Task: estimate the r2SCAN meta-GGA result for KLi3Te2 [#12].
Answer: shear modulus 9 GPa and Young's modulus 24 GPa

Task: estimate the r2SCAN meta-GGA result for Fe5Ga3Ge2 [#63].
Answer: calculated band gap 0.00 eV

Q: What does time-dependent r2SCAN give for La11V4O26 [P-1]?
A: The main peak of electron energy loss by TDDFT is 30.2 eV.

Q: What does r2SCAN+rVV10 give for Sc4Sb3S [#65]?
A: The bulk modulus is 78 GPa.

Q: What does r2SCAN meta-GGA give for the (221) surface of V3Te [Pm-3n]?
A: The surface energy is 1.92 J/m².

Task: estimate the r2SCAN meta-GGA result for a (10-17)-oriented surface of RbYO2 [#166].
Answer: surface energy 0.65 J/m²

Q: What does r2SCAN+rVV10 give for CsSmSe4 [#125]?
A: The volume is 29.9 Å³ per atom.

Q: What does r2SCAN meta-GGA give for MgVO3 [Cmcm]?
A: The shear modulus is 37 GPa and the Young's modulus is 100 GPa.

Task: estimate the r2SCAN meta-GGA result for Ba2MgSi2O7 (dibarium magnesium disilicate) [#113].
Answer: bulk modulus 90 GPa
When Ba2MgSi2O7 (C2/c) is measured, the bulk modulus is 85 GPa (high-pressure synchrotron X-ray diffraction).

Q: What does HSE06 hybrid DFT give for beta-potassium silyl [#62]?
A: The calculated band gap is 3.14 eV.

Task: estimate the r2SCAN+rVV10 result for CuGePS [#160].
Answer: energy of formation -0.29 eV per atom

Q: What does r2SCAN+U give for Tm2CuO4 [P21/c]?
A: The shear modulus is 67 GPa and the Young's modulus is 177 GPa.

Q: What does r2SCAN meta-GGA give for the (210) surface of MnPd2 [Pnma]?
A: The work function is 4.66 eV.

Q: What does r2SCAN+rVV10 give for Ga2GeTe [#122]?
A: The lattice thermal conductivity along a at 300 K by the Boltzmann equation in r2SCAN is 11.06 W/(m K), the lattice thermal conductivity along b at 300 K by the Boltzmann equation in r2SCAN is 11.06 W/(m K), the lattice thermal conductivity along c at 300 K by the Boltzmann equation in r2SCAN is 9.57 W/(m K), the free path beyond which half of the heat is carried at 300 K by the Boltzmann equation in r2SCAN is 91.2 nm, the mean lattice thermal conductivity with one isotope of each element at 300 K by the Boltzmann equation in r2SCAN is 10.89 W/(m K) and the share of the heat-carrying phonons' scattering that is by four-phonon collisions at 300 K by the Boltzmann equation in r2SCAN is 11.0 %.

Task: estimate the r2SCAN+rVV10 result for Hg2CdSeS2 [#36].
Answer: shear modulus 14 GPa and Young's modulus 38 GPa

Q: What does r2SCAN meta-GGA give for Hf3ZrO8 [I-42m]?
A: The lattice thermal conductivity in its best direction at 300 K by the Boltzmann equation in r2SCAN is 3.26 W/(m K).

Q: What does HSE06 hybrid DFT give for RhNbO4 [I41md]?
A: The calculated least direct gap is 2.53 eV, the density is 6.50 g/cm³ and the energy above competing phases is 10 meV/atom.

Q: What does r2SCAN meta-GGA give for a (10-10)-oriented surface of stillwellite-type strontium borophosphate?
A: The surface energy is 0.68 J/m².

Task: estimate the an optimally tuned hybrid with spin-orbit coupling result for chalcopyrite copper gallium ditelluride.
Answer: calculated band gap 1.24 eV
Experimentally, it has a band gap of 1.24 eV (chalcopyrite, direct).

Task: estimate the r2SCAN meta-GGA result for a (301)-oriented surface of MnIr8 [#139].
Answer: work function 5.39 eV

Task: estimate the r2SCAN+rVV10 result for MgCN2 [R-3m].
Answer: lattice thermal conductivity along a at 300 K by the Boltzmann equation in r2SCAN 25.35 W/(m K), lattice thermal conductivity along b at 300 K by the Boltzmann equation in r2SCAN 25.35 W/(m K), lattice thermal conductivity along c at 300 K by the Boltzmann equation in r2SCAN 27.75 W/(m K), free path beyond which half of the heat is carried at 300 K by the Boltzmann equation in r2SCAN 22.7 nm, mean lattice thermal conductivity with one isotope of each element at 300 K by the Boltzmann equation in r2SCAN 27.11 W/(m K) and share of the heat-carrying phonons' scattering that is by four-phonon collisions at 300 K by the Boltzmann equation in r2SCAN 26.2 %

Task: estimate the r2SCAN's bands fitted to HSE06's (with spin-orbit coupling) result for anorpiment (diarsenic trisulfide) [#2].
Answer: band gap of the bands used, in HSE06 with spin-orbit coupling 2.62 eV

Task: estimate the r2SCAN meta-GGA result for Li2CuSb [#216].
Answer: bulk modulus 57 GPa

Task: estimate the r2SCAN+D4 result for GaS (gallium monosulfide) [#160].
Answer: bulk modulus 35 GPa
When GaS (P63/mmc) is measured, the bulk modulus is 37 GPa.

Q: What does DFT-LDA give for Ca2La3N4 [#12]?
A: The volume is 18.8 Å³ per atom.

Task: estimate the r2SCAN, of the electrons alone, at long wavelengths result for (CH7N4)2(C3H2N8) [P21].
Answer: birefringence 0.173 and refractive index 1.600

Q: What does PBE0 give for scheelite hafnium germanate?
A: The energy of formation is -2.70 eV per atom.

Q: What does rev-vdW-DF2 give for Pd2PtAg [R-3m]?
A: The net moment is 0.00 μB per atom.

Q: What does r2SCAN meta-GGA give for NdTa3O9 [P21/m]?
A: The volume is 12.9 Å³ per atom.
Measurements on it find a volume of 12.79 Å³/atom (diffraction).

Task: estimate the Boltzmann equation in r2SCAN result for CuHgInTe3 [#20] (temperature: 300) (remark: without scattering by electrons).
Answer: mean lattice thermal conductivity in r2SCAN at 300 K 1.55 W/(m K), lattice thermal conductivity in its worst direction at 300 K by the Boltzmann equation in r2SCAN 1.05 W/(m K) and ratio of the best direction's lattice thermal conductivity to the worst's at 300 K by the Boltzmann equation in r2SCAN 1.77

Q: What does r2SCAN meta-GGA give for Sr5Rh2 [#15]?
A: The net moment is 0.00 μB per atom.

Task: estimate the HSE06 hybrid DFT result for AgCuZnSiTe4 [#82].
Answer: calculated least direct gap 1.60 eV